Calculated properties

Calculations on trigonal TiSi2TaC4 (P3m1) (-1.5% uniaxial strain along [0001]) with GGA-PBE yield a DOS near E_F (about ±0.2 eV) of 0.273 states/eV per atom, a strain energy per atom of 2.651 meV per atom and a σ_uniaxial (tensile > 0) of -4.378 GPa.

With DFT-LDA, we obtain for AgTaNbMo3 (Cmm2) an atomic volume of 15.9 A^3/atom.

With PBE+D3(BJ), we obtain for monoclinic HfCl4 (hafnium(IV) chloride) (P2/c) a d_min(Cl–first shell) of 2.308 Å and a longest Cl bond length in the first coordination shell of 2.647 Å.

With r²SCAN, we obtain for a sheet of ordered In0.75Ga0.25Se0.75S0.25 (-0.75% biaxial strain in its plane) (remark: without LO-TO splitting) an ω_max(Γ) of 303 cm^-1.

With MACE-MPA-0 (machine-learned potential), we obtain for trigonal ordered In0.5Ga0.5P (P3m1) (-0.8% biaxial strain in the (0001) plane) an atomic volume of 23.6 A^3/atom.

With rev-vdW-DF2, we obtain for trigonal CrVS2Se2 (P3m1) a DOS near E_F (about ±0.2 eV) of 0.372 states/eV per atom, a spin polarization around the Fermi energy of -21.49 % and a largest local magnetic moment (spin contribution) of 0.642 Bohr magnetons.

With GGA-PBEsol, we obtain for orthorhombic FeNiB2 (Amm2) (+0.5% biaxial strain in the (001) plane) an atomic volume of 7.8 A^3/atom.

With GGA-PBEsol, we obtain for ThCr2Si2-type LaNi2As2 a DOS near E_F (about ±0.2 eV) of 0.417 states/eV per atom.

As measured, CaTi2O4 (Cmcm) has a = 9.718, b = 9.96, c = 3.14 Å (orthorhombic CaTi2O4 type (Bbmm), Bbmm setting, single crystal X-ray diffraction, on the paper's own axes). With GGA-PBE, we obtain for CaTi2O4 (Cmcm) a cell length a of 3.073 Å, a b lattice parameter of 9.811 Å, a cell length c of 10.13 Å, a mass per unit volume of 4.345 g/cc, a nearest-neighbor distance averaged over all atoms of 2.060 Å and a d_min(Ti–first shell) of 1.975 Å.

As measured, CoO (Fm-3m) has a longitudinal speed of sound of 6.56 km/s (293 K), a transverse speed of sound of 3.348 km/s (rock salt, single crystal, 303 K, Hill average from single-crystal constants, ultrasonic pulse) and a Debye temperature of 517 K (298 K, from elastic constants). With PET-OMat-S (machine-learned potential), we obtain for rock-salt cobalt monoxide (Fm-3m) (remark: not the ground state) a longitudinal sound speed in the polycrystalline material of 6.356 km/s, a polycrystalline shear wave velocity of 3.308 km/s and an elastic Debye temperature θ_D of 513.8 K.

Calculations on orthorhombic NbW2Mo (Pmmm) with GGA-PBEsol yield a longest W bond length in the first coordination shell of 2.755 Å.

With DFT-LDA, we obtain for β-diindium triselenide (on the lattice of Sb2Se3) (remark: doubtful) a DOS near E_F (about ±0.2 eV) of 0.118 states/eV per atom.

Calculations on rhombohedral ordered InAl0.5Ga0.5O3 (R3) with GGA-PBE yield a cell length a of 5.290 Å, a cell length c of 13.94 Å, a mass per unit volume of 6.226 g/cc, a nearest-neighbor distance averaged over all atoms of 1.996 Å, a d_min(In–first shell) of 2.103 Å and a longest In bond length in the first coordination shell of 2.312 Å.

With PET-MAD-S 1.6 (machine-learned potential), we obtain for cubic K2WAgI6 (Fm-3m) a bulk modulus B of 24 GPa.

With rev-vdW-DF2, we obtain for Heusler TiNi2Ga (Fm-3m) (on the lattice of TiNi2Al) a net spin moment of 0.00 μ_B/atom.

Calculations on delafossite copper(I) aluminate (R-3m) with GGA-PBE yield a calculated lowest direct bandgap of 2.646 eV.